Computed values

With MS1, we obtain for TiPt6Ge6 (P6/mmm) a density of states within about 0.4 eV of the Fermi energy of 0.600 states/eV per atom, a near-E_F spin polarization of 18.29 % and a maximum local spin moment of 0.962 Bohr magnetons. Calculations on Ga2SeS (P21/m, #11) with r2SCAN+D3(BJ) (remark: doubtful) yield a bulk modulus K of 24 GPa. Calculations on Ba2CdAs2 (Ibam, #72) (fixed Ba2MgAs2 cell) with r²SCAN yield a directionally averaged hole effective mass (harmonic mean) of 0.514 mₑ. With HSE06, we obtain for SrPbSnO4 (Cmcm, #63) a calculated direct band gap of 4.091 eV. With PBE+U, we obtain for NaNi2BiF8 (I422) a formation energy from the elements of -2.5 eV atom⁻¹. With HSE06, we obtain for Hf2MoSe3Te3 (P3m1) a density of states within about 0.2 eV of the Fermi energy of 0.163 states/eV per atom. Calculations on Ba2Ni2Pd2Sb3 (I-4m2, #119) with HSE06 yield a volume of 24 A^3/atom. Calculations on SrMgHg2In2 (P-3m1, #164) with PBEsol yield a density of states within about 0.2 eV of the Fermi energy of 0.433 states/eV per atom. With r2SCAN+SOC, we obtain for SrNi2Sb2 (I4/mmm, #139) a density of states within about 0.2 eV of the Fermi energy of 0.467 states/eV per atom. Calculations on magnesium nitride (Mg3N2) (P-3m1, #164) (biaxial ε_∥ = -3%, (11-20) plane) with BLYP yield a directionally averaged hole effective mass (harmonic mean) of 0.464 mₑ, a strain energy of 13.02 meV atom⁻¹ and a mean in-plane stress σ_∥ (positive = tensile) of -6.018 GPa. Calculations on Au5Al (Pmmn) with HISS (remark: doubtful) yield a density of states within about 0.4 eV of the Fermi energy of 0.210 states/eV per atom. Calculations on UCoGa5 (P4/mmm) (+1% uniaxial strain along [001]) with r2SCAN+SOC yield a density of states within about 0.2 eV of the Fermi energy of 0.682 states/eV per atom, a strain energy of 0.935 meV atom⁻¹ and a uniaxial stress (+ tensile, − compressive) of 1.746 GPa. Calculations on KSnSb (P63mc, #186) with PET-MAD-S 1.6 (machine-learned potential) yield a volume of 37 A^3/atom. Measurements on it find a volume of 35.89 Å³/atom (diffraction). With LDA, we obtain for CsNa2VSe4 (I-42m, #121) a directionally averaged hole effective mass (harmonic mean) of 1.065 mₑ. With SevenNet-l3i5 (machine-learned potential), we obtain for Mn2CoSi (I4/mmm) a volume of 11 A^3/atom. Calculations on CH4N2O (P4/nmm) with r2SCAN+D3(BJ) yield a stiffness matrix element C11 of 39.14 GPa, a stiffness matrix element C12 of 14.36 GPa, a stiffness matrix element C13 of 16.63 GPa, a stiffness matrix element C33 of 70.01 GPa and a stiffness matrix element C44 of -1.43 GPa. Calculations on Sc5BiSe4 (Immm) (-1% biaxial strain in the (001) plane) with HSE06 yield a density of states within about 0.2 eV of the Fermi energy of 0.464 states/eV per atom. With HSE06, we obtain for Rb2AuBr7 (I4/mmm) a lattice constant a of 8.120 Å, a cell parameter along the c axis of 11.58 Å, a volumetric mass density of 4.033 g/cm³ and an average distance from each atom to its closest neighbor of 2.795 Å. With vdW-DF2, we obtain for Hf2V3Rh (R-3m, #166) (biaxial ε_∥ = -1%, (0001) plane) a density of states within about 0.2 eV of the Fermi energy of 0.793 states/eV per atom. With r2SCAN+D3(BJ)-ATM, we obtain for C3H4I2O2 (P21/c) (at 1.5 GPa) a directionally averaged hole effective mass (harmonic mean) of 1.684 mₑ. With r²SCAN, we obtain for scandium tantalate (ScTaO4) (P1, #1) a formation energy from the elements of -3.5 eV atom⁻¹. With M06-SX, we obtain for NiMoF6 (R-3, #148) a calculated direct band gap of 2.931 eV and a maximum local spin moment of 1.829 Bohr magnetons. With r2SCAN-L, we obtain for scandium disilicide (ScSi2) (Cmcm, #63) a density of states within about 0.2 eV of the Fermi energy of 0.406 states/eV per atom. Calculations on TaAu5 (P4/mmm, #123) with EAM (force field) (remark: doubtful: it relaxed to a cell whose proportions differ from the given one's by over 8%) yield a volume of 17 A^3/atom. With MACE-MPA-0 (machine-learned potential), we obtain for SrMg2Sb2O8 (R-3, #148) a G_VRH of 23.93 GPa, an E_Hill of 59.96 GPa, a stiffness matrix element C11 of 143.7 GPa, a stiffness matrix element C12 of 65.49 GPa, a stiffness matrix element C13 of 19.25 GPa and a stiffness matrix element C33 of 23.49 GPa. Calculations on Mg3STe2 (Imm2, #44) with HSE06 yield a calculated direct band gap of 2.934 eV. Calculations on Mg6RhPt5 (Cmmm, #65) with r²SCAN yield a volume of 15 A^3/atom. With DSH, we obtain for Fr3CuAg2Sb2 (C2/m, #12) a calculated direct band gap of 2.056 eV. Calculations on YPd2Zn (Pmma, #51) with WC yield a density of states within about 0.2 eV of the Fermi energy of 0.502 states/eV per atom. Calculations on Ca2IrBiO6 (P-1, #2) (fixed Sr2IrBiO6 cell) with PBEsol yield a density of states within about 0.2 eV of the Fermi energy of 0.619 states/eV per atom, a near-E_F spin polarization of -21.69 % and a maximum local spin moment of 0.430 Bohr magnetons. With MS2, we obtain for VI3 (C2/m) a calculated band gap of 0.7 eV. When VI3 (phase not stated) is measured, the band gap is 0.6 eV (bulk). Calculations on MnPd9Au2 (P4/mmm) with PBEsol+DMFT yield a maximum long-time d-shell magnetic moment in the paramagnetic phase of 4.150 Bohr magnetons and a maximum short-time (τ = 0) d-shell moment of 4.227 Bohr magnetons.